Simulation summary

| compound | space group | functional | remark | result | lab value |
|---|---|---|---|---|---|
| ScMoO₂ | P1̄, triclinic | r²SCAN | - | largest atom-resolved magnetic moment 1.53 Bohr magnetons; Js 0.00 T; unsigned degree of spin polarisation at EF 0.00 % | - |
| Au2(O2)F6 | I41/a | r²SCAN+rVV10 | the magnetic order is undecided | largest atom-resolved magnetic moment 0.57 Bohr magnetons; Js 0.14 T; unsigned degree of spin polarisation at EF 70 %; energy advantage of parallel spin alignment over the best alternative arrangement 0.0 meV per magnetic atom | - |
| InV₂O₄ | I4₁/amd, tetragonal | r²SCAN+U | - | largest atom-resolved magnetic moment 1.86 Bohr magnetons; Js 0.00 T; energy advantage of parallel spin alignment over the best alternative arrangement -59 meV per magnetic atom | - |
| V₄CoGa₃ | P4̄m2, tetragonal | r²SCAN | the magnetic order is undecided | largest atom-resolved magnetic moment 1.26 Bohr magnetons; Js 0.12 T; unsigned degree of spin polarisation at EF 4 %; energy advantage of parallel spin alignment over the best alternative arrangement -39 meV per magnetic atom | - |
| V₅Re₅O₂₄ | C2, monoclinic | HSE06 | - | largest atom-resolved magnetic moment 1.12 Bohr magnetons; Js 0.00 T; energy advantage of parallel spin alignment over the best alternative arrangement -129 meV per magnetic atom | - |
| NaFe₄Sb₁₂ | P1, triclinic | r²SCAN | the magnetic order is undecided | largest atom-resolved magnetic moment 2.72 Bohr magnetons; Js 0.03 T; unsigned degree of spin polarisation at EF 13 %; energy advantage of parallel spin alignment over the best alternative arrangement -23 meV per magnetic atom | NaFe4Sb12 (Im-3): ordered moment = 0.25 μB (for Fe) |
| NbVS₃ | P6₃22, hexagonal | r²SCAN+rVV10 | the magnetic order is undecided | largest atom-resolved magnetic moment 1.81 Bohr magnetons; Js 0.00 T; energy advantage of parallel spin alignment over the best alternative arrangement -104 meV per magnetic atom | - |
| Y₂NiSiO₆ | I4̄2d, tetragonal | r²SCAN+U | the magnetic order is undecided | largest atom-resolved magnetic moment 1.70 Bohr magnetons; Js 0.00 T; energy advantage of parallel spin alignment over the best alternative arrangement -2 meV per magnetic atom | - |
| HfTiF₆ | Fm3̄m, cubic | r²SCAN+U | - | largest atom-resolved magnetic moment 1.41 Bohr magnetons; Js 0.00 T; energy advantage of parallel spin alignment over the best alternative arrangement -1.6 meV per magnetic atom | - |
| YB | Cmcm, orthorhombic | r²SCAN | the magnetic order is undecided | largest atom-resolved magnetic moment 0.08 Bohr magnetons; Js 0.06 T; unsigned degree of spin polarisation at EF 9 % | - |
| RaCu2O3 | I41/amd | r²SCAN+U | - | largest atom-resolved magnetic moment 0.60 Bohr magnetons; Js 0.00 T; energy advantage of parallel spin alignment over the best alternative arrangement -38 meV per magnetic atom | - |
| Sr₂RuIO₆ | R3̄, rhombohedral | r²SCAN+rVV10 | the magnetic order is undecided | largest atom-resolved magnetic moment 1.42 Bohr magnetons; Js 0.08 T; energy advantage of parallel spin alignment over the best alternative arrangement -104 meV per magnetic atom | - |
| Fe₃Co₄Al | R3̄m, rhombohedral | r²SCAN | - | largest atom-resolved magnetic moment 3.07 Bohr magnetons; Js 1.91 T; unsigned degree of spin polarisation at EF 89 %; energy advantage of parallel spin alignment over the best alternative arrangement 101 meV per magnetic atom | - |
| BeMnAlBO₆ | C2, monoclinic | HSE06 | - | largest atom-resolved magnetic moment 2.61 Bohr magnetons; Js 0.00 T; energy advantage of parallel spin alignment over the best alternative arrangement -5 meV per magnetic atom | - |
| Mg₂CrAu | Fm3̄m, cubic | r²SCAN | - | largest atom-resolved magnetic moment 3.98 Bohr magnetons; Js 0.00 T; unsigned degree of spin polarisation at EF 0.00 %; energy advantage of parallel spin alignment over the best alternative arrangement -53 meV per magnetic atom | - |
| MnRhO₂(SeO₃) | Pna2₁, orthorhombic | r²SCAN+U+rVV10 | - | largest atom-resolved magnetic moment 3.48 Bohr magnetons; Js 0.54 T; energy advantage of parallel spin alignment over the best alternative arrangement 1 meV per magnetic atom | - |
| FeSnSe3 | P-1 | r²SCAN+rVV10 | - | largest atom-resolved magnetic moment 3.24 Bohr magnetons; Js 0.00 T; unsigned degree of spin polarisation at EF 0.00 %; energy advantage of parallel spin alignment over the best alternative arrangement -298 meV per magnetic atom | - |
| Cs₂TlMnBr₃Cl₃ | I4/mmm, tetragonal | HSE06 | - | largest atom-resolved magnetic moment 4.39 Bohr magnetons; Js 0.00 T; energy advantage of parallel spin alignment over the best alternative arrangement -19 meV per magnetic atom | - |
| TcTe2O6 | Pmmn | r²SCAN | - | largest atom-resolved magnetic moment 1.32 Bohr magnetons; Js 0.00 T; energy advantage of parallel spin alignment over the best alternative arrangement -347 meV per magnetic atom | - |
| Cu₂MnHfS₄ | P2₁/m, monoclinic | r²SCAN+rVV10 | - | largest atom-resolved magnetic moment 3.98 Bohr magnetons; Js 0.00 T; energy advantage of parallel spin alignment over the best alternative arrangement -195 meV per magnetic atom | - |
| Bi₃RhZrIr₃O₁₄ | C2, monoclinic | r²SCAN | the magnetic order is undecided | largest atom-resolved magnetic moment 0.07 Bohr magnetons; Js 0.02 T; unsigned degree of spin polarisation at EF 10 %; energy advantage of parallel spin alignment over the best alternative arrangement 1 meV per magnetic atom | - |
| CoMnGaCrN₄ | P3m1, trigonal | r²SCAN | the magnetic order is undecided | largest atom-resolved magnetic moment 3.51 Bohr magnetons; Js 0.58 T; unsigned degree of spin polarisation at EF 51 %; energy advantage of parallel spin alignment over the best alternative arrangement -71 meV per magnetic atom | - |
| Ac6OsO12 | R-3 | r²SCAN | the magnetic order is undecided | largest atom-resolved magnetic moment 0.91 Bohr magnetons; Js 0.07 T; energy advantage of parallel spin alignment over the best alternative arrangement 0.0 meV per magnetic atom | - |
| MoBr₄Cl | P1̄, triclinic | r²SCAN+U+rVV10 | - | largest atom-resolved magnetic moment 0.97 Bohr magnetons; Js 0.07 T; energy advantage of parallel spin alignment over the best alternative arrangement 1 meV per magnetic atom | - |
| BaSr5TiRu3SbO18 | R3 | r²SCAN | - | largest atom-resolved magnetic moment 1.45 Bohr magnetons; Js 0.00 T; energy advantage of parallel spin alignment over the best alternative arrangement -44 meV per magnetic atom | - |
| Mn₂BiSb | Pnma, orthorhombic | r²SCAN | - | largest atom-resolved magnetic moment 4.02 Bohr magnetons; Js 0.98 T; unsigned degree of spin polarisation at EF 12 %; energy advantage of parallel spin alignment over the best alternative arrangement 88 meV per magnetic atom | - |
| TiAs | Fm3̄m, cubic | r²SCAN+rVV10 | - | largest atom-resolved magnetic moment 0.36 Bohr magnetons; Js 0.00 T; unsigned degree of spin polarisation at EF 0.00 %; energy advantage of parallel spin alignment over the best alternative arrangement -6 meV per magnetic atom | - |
| NbCrCo₂ | I4/mmm, tetragonal | r²SCAN | - | largest atom-resolved magnetic moment 2.65 Bohr magnetons; Js 1.12 T; unsigned degree of spin polarisation at EF 80 %; energy advantage of parallel spin alignment over the best alternative arrangement 95 meV per magnetic atom | - |
| LaCu₂InO₅ | I4/mcm, tetragonal | r²SCAN | - | largest atom-resolved magnetic moment 0.54 Bohr magnetons; Js 0.00 T; energy advantage of parallel spin alignment over the best alternative arrangement -95 meV per magnetic atom | - |
| AlTiN | R3m, rhombohedral | r²SCAN | the magnetic order is undecided | largest atom-resolved magnetic moment 0.06 Bohr magnetons; Js 0.02 T; unsigned degree of spin polarisation at EF 39 %; energy advantage of parallel spin alignment over the best alternative arrangement 3 meV per magnetic atom | - |
| Ag₂PtZrO₅ | P4/mcc, tetragonal | r²SCAN | - | largest atom-resolved magnetic moment 0.55 Bohr magnetons; Js 0.19 T; unsigned degree of spin polarisation at EF 100 %; energy advantage of parallel spin alignment over the best alternative arrangement 19 meV per magnetic atom | - |
| MgCr₂ZrTe₅ | P6̄m2, hexagonal | r²SCAN+rVV10 | the magnetic order is undecided | largest atom-resolved magnetic moment 3.46 Bohr magnetons; Js 0.00 T; unsigned degree of spin polarisation at EF 0.00 %; energy advantage of parallel spin alignment over the best alternative arrangement -3 meV per magnetic atom | - |